Simulation summary

* MgZrRhCu in F-43m, No. 216: PET-OMat-S (machine-learned potential) E_form -0.43 eV/atom
* AgTlI2 in I4/mcm, No. 140, at p = 1 GPa: r2SCAN theoretical energy gap 1.81 eV
* YHfAl in P4/nmm, No. 129: HSE06 theoretical energy gap 0.00 eV
* pyrochlore Sc2Si2O7 in Fd-3m, No. 227, at p = 2 GPa: PET-OMAD-S+D3(BJ) (machine-learned potential) atomic volume 8.9 A^3/atom; vs expt.: Sc2Si2O7 (C2/m) at ambient pressure: volume 11.47 Å³/atom (diffraction)
* HgCaC4N4S4 in I-4: HSE06 theoretical smallest valence-to-conduction band gap at the same k-point 3.504 eV, reciprocal of the direction-averaged inverse hole effective mass 3.163 m₀
* V6Mo3Al2Zn in Immm, No. 71: HISS theoretical energy gap 0.00 eV
* Sn2ZrTiS4Se4 in C2/m, No. 12: r²SCAN+D3(BJ) softest optical mode frequency at q = 0 (negative if unstable) -50.85 cm⁻¹
* Y10PN in P2/m, No. 10: r²SCAN+SOC density of states N(E) averaged over approximately EF ± 0.4 eV 1.183 states/eV per atom
* PbZn3S2Te2 in R3m, No. 160, using the CdZn3S2Te2 cell parameters: PBEsol theoretical smallest valence-to-conduction band gap at the same k-point 0.670 eV
* BaCa2LaAu in P4/mmm: MACE-MPA-0 (machine-learned potential) softest optical mode frequency at q = 0 (negative if unstable) 21.29 cm⁻¹
* hexagonal Y2O2S: vdW-DF-cx E_form -3.51 eV/atom
* Sr2CaPbTe4 in P2/m: MACE-MPA-0 (machine-learned potential) (remark: without LO-TO splitting) top zone-centre optical mode 162 cm⁻¹
* CsLuSSe in R3m, No. 160: r2SCAN D_calc 5.866 g/cc, average nearest-neighbour interatomic distance 2.947 Å, lattice parameter along the a axis 4.073 Å, cell parameter along the c axis 24.76 Å, average nearest-neighbor distance at the 6-coordinate Lu site 2.785 Å
* Rh2AlB2 in I4/mmm, No. 139: r2SCAN D_calc 7.696 g/cc, average nearest-neighbour interatomic distance 2.228 Å, lattice parameter along the a axis 2.986 Å, cell parameter along the c axis 12.32 Å, average nearest-neighbor distance at the 8-coordinate Al site 2.602 Å
* LiYPdGe in F-43m: PBEsol (remark: doubtful) average electronic part of the relative permittivity 21.43, Tr(κL)/3 at 300 K 2.766 W m-1 K-1, average lattice thermal conductivity of the isotopically pure crystal at 300 K 2.822 W m-1 K-1, directionally averaged long-wavelength refractive index 4.630
* Pd2Tl3 in P-3m1, No. 164: PET-OMat-S (machine-learned potential) elastic constant C44 15.18 GPa, VRH Poisson's ratio 0.391, polycrystalline P-wave velocity 2.610 km s⁻¹, vt (polycrystal) 1.104 km s⁻¹, elastic Debye temperature θD 130.5 K
* Nb2VC3 in P4/mmm, No. 123: PET-OMat-S (machine-learned potential) elastic constant C44 141.7 GPa, VRH Poisson's ratio 0.253, polycrystalline P-wave velocity 8.556 km s⁻¹, vt (polycrystal) 4.923 km s⁻¹, elastic Debye temperature θD 737.6 K
* SrAuP in P-6m2, No. 187: HSE06 density of states N(E) averaged over approximately EF ± 0.2 eV 0.160 states/eV per atom, average Fermi velocity 4.060 10⁵ m/s, G_Hill 38.20 GPa, Hill-averaged Young's modulus 96.77 GPa, elastic constant C11 150.1 GPa, elastic constant C12 61.09 GPa
* PdSiTe in F-43m, No. 216, using the PdGeTe cell parameters: PBEsol density of states N(E) averaged over approximately EF ± 0.2 eV 0.235 states/eV per atom, average Fermi velocity 4.844 10⁵ m/s, unscreened plasma energy averaged over polarisation directions 2.332 eV, ⟨ρλ⟩ (orientational average) 48.33 10⁻¹⁶ Ω m²
* Mg2CdZnO4 in P-4m2, No. 115, (001) plane strained biaxially by +3%, remaining dimensions unchanged: MACE-MPA-0 (machine-learned potential) energy relative to the unstrained structure 15.40 meV per atom, average in-plane stress (σxx + σyy)/2 (tensile > 0) 5.832 GPa
* TiGe2 in P6_222, No. 180: r2SCAN D_calc 6.772 g/cc, average nearest-neighbour interatomic distance 2.668 Å, lattice parameter along the a axis 4.918 Å, cell parameter along the c axis 6.782 Å, average nearest-neighbor distance at the 10-coordinate Ge site 2.771 Å; vs expt.: TiGe2 (TiSi2 type, Fddd): density 6.69 g/cm³ (X-ray)
* Rb2CaMgBi2 in P-4m2: r²SCAN+D3(BJ) E_form -0.76 eV/atom
* V3AgCu in I4mm: PET-OMat-S (machine-learned potential) bulk modulus B0 146 GPa
* Ba2AlSbO6 in Fm-3m: PBEsol E_form -2.55 eV/atom
* AgAlS2 in P3m1, No. 156, -0.75% equibiaxial strain in (11-20): PET-OMAD-S (machine-learned potential) energy relative to the unstrained structure 1.118 meV per atom, average in-plane stress (σxx + σyy)/2 (tensile > 0) -1.302 GPa
* HfTiOS in P6_3mc, No. 186: MACE-MPA-0 (machine-learned potential) (remark: doubtful: it relaxed to a cell whose proportions differ from the given one's by over 8%) E_form -1.87 eV/atom
* ordered Hf0.25Ti0.75N in I4/mmm, No. 139: HSE06 E_form -1.78 eV/atom
* Ba2RhTaO6 in Fm-3m, No. 225: PBEsol bulk modulus B0 183 GPa
* Sc2TaAsO8 in Cmmm, No. 65: PBEsol theoretical smallest valence-to-conduction band gap at the same k-point 1.265 eV
* LuNbO4 in F-43m, No. 216: PBEsol+D3(BJ)-ATM VRH Poisson's ratio 0.432, polycrystalline P-wave velocity 5.309 km s⁻¹, vt (polycrystal) 1.832 km s⁻¹, elastic Debye temperature θD 198.7 K
* Rb2TeCl6 in I4/m, No. 87: SevenNet-l3i5 (machine-learned potential) atomic volume 33.0 A^3/atom; vs expt.: Rb2TeCl6 (Fm-3m): volume 29.66 Å³/atom (diffraction)
* CdHfN2 in R-3m, No. 166, using the MgHfN2 cell parameters: SevenNet-l3i5 (machine-learned potential) (remark: without LO-TO splitting) top zone-centre optical mode 704 cm⁻¹